Simulation summary

r2SCAN+rVV10 run on Mg2S3Te2Zn3 in R3m finished: formation energy = -1.04 eV/atom
PET-OMat-S (machine-learned potential) run on BeHg4S2Se4Zn in Cm (remark: without LO-TO splitting) finished: ω_max(Γ) = 485 1/cm
r2SCAN run on rock-salt niobium monocarbide in Fm-3m finished: lattice constant a = 4.482 angstrom, calculated density = 7.741 g cm⁻³, mean NN distance = 2.241 angstrom, d_min(C–first shell) = 2.241 angstrom, first-shell C bond distance (max.) = 2.241 angstrom [expt.: a = 4.462 Å (cubic, X-ray diffraction), density 7780 kg/m³ (298 K)]
HSE06 run on As2SiZr6 in P-62m, on the lattice of Zr6SiSb2 finished: density of states within about 0.2 eV of the Fermi energy = 0.273 states/eV per atom
BLYP run on Co2MnTa in P4/mmm, spins up-up-down finished: net spin moment = 0.17 Bohr magnetons per atom
PBEsol run on wurtzite AlAs in P63mc finished: volume per atom = 22.9 Å^3/atom [expt.: AlAs (F-43m): volume 22.67 Å³/atom (diffraction)]
PBEsol+U run on AlOZr2 in P63/mmc finished: theoretical bandgap energy = 0.00 eV
SevenNet-0 (machine-learned potential) run on calcite-type ferric borate, -1% uniaxial strain along [0001] finished: energy difference ΔE with respect to the unstrained lattice = 0.440 meV/atom, σ (uniaxial, tension positive) = -1.513 GPa
PBEsol run on orthorhombic perovskite cadmium titanium oxide in Pnma, +0.8% uniaxial strain along [001] finished: median photon energy of the optical transitions = 4.654 eV, energy difference ΔE with respect to the unstrained lattice = 0.469 meV/atom, σ (uniaxial, tension positive) = 1.893 GPa
v2-sregTM run on wurtzite gallium(III) arsenide finished: m_h* (harmonic average over directions) = 0.142 m0, median photon energy of the optical transitions = 3.907 eV [expt.: GaAs (F-43m): hole mass 0.45 m_e (valence band mass)]
PBEsol run on CO2 (carbon dioxide) in P21/c (remark: doubtful) finished: m_h* (harmonic average over directions) = 3.508 m0
PBEsol run on BaO7Si2Zn2 in Cmcm, +3% shear strain between [100] and [001] finished: m_h* (harmonic average over directions) = 2.522 m0, median photon energy of the optical transitions = 10.79 eV, energy difference ΔE with respect to the unstrained lattice = 1.980 meV/atom, shear stress = 1.506 GPa
PET-OMat-S (machine-learned potential) run on Ga2In2N5Sc in R3m finished: K_0 = 135 GPa
MACE-MPA-0+D3(BJ) (machine-learned potential) run on C10H10Br4 in P21/c, at 2 GPa (remark: without LO-TO splitting) finished: ω_max(Γ) = 3170 1/cm
r2SCAN run on CaKO6Ta2 in Fm-3m, on the lattice of KBaTa2O6 finished: Poisson's ratio from the Hill-averaged bulk and shear moduli = 0.262, longitudinal wave velocity of the polycrystalline aggregate = 6.774 km/s, polycrystalline shear wave velocity = 3.850 km/s, elastic Debye temperature θ_D = 538.4 K
PBEsol run on MoNbTaW in Imm2 finished: volume per atom = 16.4 Å^3/atom